We ran r2SCAN on the (001) surface of MoIr2 (I41/amd) (11.5 Å film) and found that its DOS near EF (about ±0.2 eV) is 0.795 states/eV per atom.
When MnIr4 (001) (I4/m) (film 3.8 angstroms in thickness) is calculated with r2SCAN (remark: not the ground state), the mean distance to the closest neighbouring atom is 2.589 Å, the distance between the top and bottom atomic planes of the slab is 2.489 Å and the shortest interatomic distance is 2.553 Å.
We ran PBEsol on MgHgS2 (010) (Pmc21) (film 14.0 angstroms in thickness) and found that its calculated minimum direct band gap is 1.452 eV.
When Ti2TaMo2 (R-3m) is calculated with PBEsol, the lowest q = 0 optical phonon frequency ν_opt (minus sign if imaginary) is 158.0 1/cm.
When hexagonal La2O3 (P-3m1) is calculated with HSE06, the volume per atom is 16.3 Å³/atom. Experiment gives La2O3 (Ia-3) a volume of 18.62 Å³/atom (diffraction).
When a neutral Sb vacancy (4-fold site) in K2NaInSb2 (Cmce) (24-atom cell, from the pure elements) is calculated with SevenNet-l3i5 (machine-learned potential), the formation energy is 0.93 eV.
When MnCoPdAu6 (Cm) is calculated with r2SCAN, the VRH Poisson's ratio is 0.398, the longitudinal acoustic velocity (polycrystalline average) is 3.508 km/s, the transverse sound velocity vt of the polycrystalline aggregate is 1.443 km/s and the Debye temperature from elastic constants is 191.3 K.
When Np2Ni2In (P4/mbm) is calculated with PBEsol (remark: not the ground state), the DOS near EF (about ±0.2 eV) is 3.123 states/eV per atom, the spin polarization near the Fermi level is 77.35 % and the largest atomic spin magnetic moment is 3.145 μB.
We ran r2SCAN on a neutral Te antisite on the Y site (Te_Y) (next to 3 In, 2 Te and 10 Y) in Y10In3Te3 (P-62m) (32 atoms/cell) and found that its average outward displacement of the defect's nearest neighbors is 0.031 Å and its maximum change in position of a host atom is 0.221 Å.
We ran r2SCAN on a neutral As antisite on the Ga site (As_Ga) (site 2 of 3) in In5Ga3As4Sb4 (P1) (32 atoms/cell) and found that its average outward displacement of the defect's nearest neighbors is 0.098 Å and its maximum change in position of a host atom is 0.213 Å.
We ran rVV10 on rock-salt YN and found that its calculated HOMO-LUMO gap is 0.175 eV.
We ran rev-vdW-DF2 on S substituting for Se (site 2 of 4) in NbMo3Se8 (P-6m2) (1 in 24) and found that its substitution energy is -0.47 eV.
When L21 TiNi2Ga (110) (film 6.2 angstroms in thickness) is calculated with r2SCAN, the DOS near EF (about ±0.2 eV) is 0.603 states/eV per atom.
We ran LDA on the (001) surface of AlNbO4 (P2/c) (7.3 Å film) and found that its E_vac − E_CBM is 4.22 eV.
We ran PBEsol on CsCaInBr6 (P312) and found that its calculated bandgap energy is 2.89 eV.
When Cr3Rh7 (110) (C2/m) (film 14.4 angstroms in thickness) is calculated with r2SCAN (remark: not the ground state; doubtful), the work function φ is 4.62 eV.